compound & symmetry & system & method & remark & result & observed \\
\hline
hexagonal IrO3 & P6322 & - & DFT (r2SCAN) & - & net magnetic moment 0.00 μB/atom & - \\
monoclinic Cs2BaGeCl6 & P21/c & - & r2SCAN+rVV10 & - & volume 34.0 Å³/atom & - \\
orthorhombic Ti4Be2ZnB4 & Cmmm & - & DFT-PBEsol & - & shear modulus 160 GPa; Young's modulus 371 GPa & - \\
orthorhombic LiPd3H4 & Pbam & - & DFT-PBEsol & - & shear modulus 35 GPa; Young's modulus 95 GPa & - \\
Li2CdTe2 & P3m1 & (0001) surface & r2SCAN+rVV10 & may be polar & surface energy 0.46 J/m2 & - \\
ScGaAl2O6 & Pna21 & - & DFT (r2SCAN) & - & density-of-states mass of the electrons 0.48 mₑ; density-of-states mass of the holes 7.97 mₑ; electrons' least distance to the next band, among the states near their edge 0.73 eV; electron mass in the lightest direction 0.48 mₑ; electron mass in the heaviest direction 0.50 mₑ; distance from the electrons' edge to the other spin's 0.00 eV & - \\
rhombohedral PbHfO3 & R-3 & - & hybrid DFT (HSE06) & - & calculated band gap 4.09 eV & PbHfO3 (perovskite, Pbam): band gap 3.4 eV (optical measurement) \\
Cu2Ga3AsSe2S2 & I-4m2 & - & DFT (r2SCAN) & - & volume 20.6 Å³/atom & - \\